{"compound": "monoclinic CoAs₂", "system": "-1% uniaxial strain along [010]", "method": "PBEsol", "lowest optical-branch frequency at the BZ center (negative for an imaginary mode) [cm^-1]": 102.0, "mean κ_lat (T = 300 K) [W m-1 K-1]": 28.56, "mean κ_lat of the monoisotopic crystal at T = 300 K [W m-1 K-1]": 28.56, "measured": "unstrained CoAs2 (P21/c): thermal conductivity = 11.7 W/(m K) (polycrystal, 300 K, total thermal conductivity)"}
{"compound": "ordered Rb₀.₅Na₀.₅ZnSb", "space_group": "P3̄m1, No. 164", "system": "on the lattice of RbNaZn2As2", "method": "HSE06", "calculated lowest direct bandgap [eV]": 1.210}